First-principles data

Q: What does DFT (r2SCAN) give for Cu₂ZnGeSe₄ (space group I4̄) (temperature: 300)?
A: The lattice thermal conductivity along c at 300 K by the Boltzmann equation in r2SCAN is 6.36 W/(m K).
When Cu2ZnGeSe4 (phase not stated) is measured, the thermal conductivity is 3.21 W/(m K) (300 K).

Q: What does DFT (r2SCAN) give for SrYScTe4 (space group Pnma) (temperature: 300)?
A: The lattice thermal conductivity along c at 300 K by the Boltzmann equation in r2SCAN is 1.01 W/(m K).

Task: estimate the DFT (r2SCAN) result for ZrGe₂O₆ (space group P3̄1m) (temperature: 300, grain: 1).
Answer: lattice thermal conductivity along c at 300 K by the Boltzmann equation in r2SCAN 15.90 W/(m K)

Task: estimate the DFT (r2SCAN) result for chalcopyrite CuAlSe2 (space group I-42d) (temperature: 300).
Answer: lattice thermal conductivity along c at 300 K by the Boltzmann equation in r2SCAN 6.12 W/(m K)

Q: What does r2SCAN+rVV10 give for kesterite Cu₂MgSnS₄ (temperature: 300)?
A: The lattice thermal conductivity along c at 300 K by the Boltzmann equation in r2SCAN is 6.37 W/(m K).

Task: estimate the r2SCAN+rVV10 result for Sn₂O₃ (space group P2₁/c) (temperature: 300, grain: 20).
Answer: lattice thermal conductivity along c at 300 K by the Boltzmann equation in r2SCAN 13.70 W/(m K)

Q: What does DFT (r2SCAN) give for Ga₂Al₄O₉ (space group C2/m) (temperature: 300, grain: 1)?
A: The lattice thermal conductivity along c at 300 K by the Boltzmann equation in r2SCAN is 20.73 W/(m K).

Q: What does DFT (r2SCAN) give for La2MgGeO6 (space group P21/c) (temperature: 300)?
A: The lattice thermal conductivity along c at 300 K by the Boltzmann equation in r2SCAN is 2.79 W/(m K).

Task: estimate the DFT (r2SCAN) result for La₃Sb₅O₁₂ (space group I4̄3m) (temperature: 300, grain: 20).
Answer: lattice thermal conductivity along c at 300 K by the Boltzmann equation in r2SCAN 1.69 W/(m K)

Q: What does DFT (r2SCAN) give for CdAl₄As₄S (space group Cm) (temperature: 300, grain: 20)?
A: The lattice thermal conductivity along c at 300 K by the Boltzmann equation in r2SCAN is 10.36 W/(m K).

Task: estimate the DFT (r2SCAN) result for FeAs2 (space group Pnnm) (temperature: 300).
Answer: lattice thermal conductivity along c at 300 K by the Boltzmann equation in r2SCAN 41.33 W/(m K)

Task: estimate the r2SCAN+rVV10 result for CdBe₄Te₅ (space group I4̄) (temperature: 300).
Answer: lattice thermal conductivity along c at 300 K by the Boltzmann equation in r2SCAN 11.16 W/(m K)

Task: estimate the r2SCAN+rVV10 result for Cd3TeSe2 (space group Cc) (temperature: 300).
Answer: lattice thermal conductivity along c at 300 K by the Boltzmann equation in r2SCAN 3.24 W/(m K)

Task: estimate the DFT (r2SCAN) result for ordered Ga₀.₅Al₀.₅N (space group Pna2₁) (temperature: 300).
Answer: lattice thermal conductivity along c at 300 K by the Boltzmann equation in r2SCAN 108.63 W/(m K)

Q: What does DFT (r2SCAN) give for Y₂O₂Te (space group C2/c) (temperature: 300)?
A: The lattice thermal conductivity along c at 300 K by the Boltzmann equation in r2SCAN is 6.17 W/(m K).

Task: estimate the r2SCAN+rVV10 result for CdBeSe₂ (space group I4̄2d) (temperature: 300).
Answer: lattice thermal conductivity along c at 300 K by the Boltzmann equation in r2SCAN 6.31 W/(m K)

Task: estimate the DFT (r2SCAN) result for MgAl₂GeN₄ (space group Pmn2₁) (temperature: 300).
Answer: lattice thermal conductivity along c at 300 K by the Boltzmann equation in r2SCAN 92.45 W/(m K)

Task: estimate the DFT (r2SCAN) result for stannite Cu₂CdGeTe₄ (temperature: 300).
Answer: lattice thermal conductivity along c at 300 K by the Boltzmann equation in r2SCAN 4.60 W/(m K)

Task: estimate the r2SCAN+rVV10 result for Sc₂GeTe₄ (space group C2/m) (temperature: 300).
Answer: lattice thermal conductivity along c at 300 K by the Boltzmann equation in r2SCAN 1.35 W/(m K)

Q: What does DFT (r2SCAN) give for AlSiCN (space group Pmn2₁) (temperature: 300)?
A: The lattice thermal conductivity along c at 300 K by the Boltzmann equation in r2SCAN is 234.43 W/(m K).

Q: What does DFT (r2SCAN) give for ordered Mg₀.₈Zn₀.₂Se (space group Cmc2₁) (temperature: 300)?
A: The lattice thermal conductivity along c at 300 K by the Boltzmann equation in r2SCAN is 14.00 W/(m K) and the rise in the lattice thermal conductivity in r2SCAN at 300 K with one isotope of each element is 5.4 %.

Task: estimate the r2SCAN+rVV10 result for Cd₂ZnS₃ (space group Cmc2₁) (temperature: 300).
Answer: lattice thermal conductivity along c at 300 K by the Boltzmann equation in r2SCAN 8.46 W/(m K)

Task: estimate the r2SCAN+rVV10 result for ordered Mg₀.₅Zn₀.₅S (space group Pna2₁) (temperature: 300).
Answer: lattice thermal conductivity along c at 300 K by the Boltzmann equation in r2SCAN 13.48 W/(m K)

Q: What does DFT (r2SCAN) give for MgHgZn2S4 (space group I-4) (temperature: 300)?
A: The lattice thermal conductivity along c at 300 K by the Boltzmann equation in r2SCAN is 2.98 W/(m K).

Task: estimate the DFT (r2SCAN) result for ordered Mg₀.₅Cd₀.₅O (space group Pna2₁) (temperature: 300).
Answer: lattice thermal conductivity along c at 300 K by the Boltzmann equation in r2SCAN 12.38 W/(m K)

Q: What does r2SCAN+rVV10 give for ZnTe (space group F4̄3m) (temperature: 300)?
A: The lattice thermal conductivity along c at 300 K by the Boltzmann equation in r2SCAN is 20.56 W/(m K) and the rise in the lattice thermal conductivity in r2SCAN with dispersion forces at 300 K with one isotope of each element is 4.6 %.
Experimentally, ZnTe (F-43m) has a thermal conductivity of 18 W/(m K) (300 K).

Q: What does DFT (r2SCAN) give for Zn3BeS4 (space group I-42m) (temperature: 300)?
A: The lattice thermal conductivity along c at 300 K by the Boltzmann equation in r2SCAN is 19.75 W/(m K) and the rise in the lattice thermal conductivity in r2SCAN at 300 K with one isotope of each element is 6.3 %.

Task: estimate the r2SCAN+rVV10 result for AgGaTe₂ (space group I4̄2d) (temperature: 300).
Answer: lattice thermal conductivity along c at 300 K by the Boltzmann equation in r2SCAN 1.52 W/(m K)
When it is measured, the thermal conductivity is 1 W/(m K) (chalcopyrite, 300 K).

Task: estimate the DFT (r2SCAN) result for ordered BeTe₀.₆Se₀.₄ (space group C2) (temperature: 300).
Answer: lattice thermal conductivity along c at 300 K by the Boltzmann equation in r2SCAN 35.81 W/(m K) and rise in the lattice thermal conductivity in r2SCAN at 300 K with one isotope of each element 41.64 %

Task: estimate the DFT (r2SCAN) result for ZnBeGe2N4 (space group Pc) (temperature: 300).
Answer: lattice thermal conductivity along c at 300 K by the Boltzmann equation in r2SCAN 45.27 W/(m K)

Q: What does DFT (r2SCAN) give for ZnAlON (space group Pca2₁) (temperature: 300)?
A: The lattice thermal conductivity along c at 300 K by the Boltzmann equation in r2SCAN is 31.60 W/(m K) and the rise in the lattice thermal conductivity in r2SCAN at 300 K with one isotope of each element is 4.37 %.

Task: estimate the DFT (r2SCAN) result for GaAl2N3 (space group Cmc21) (temperature: 300).
Answer: lattice thermal conductivity along c at 300 K by the Boltzmann equation in r2SCAN 117.04 W/(m K)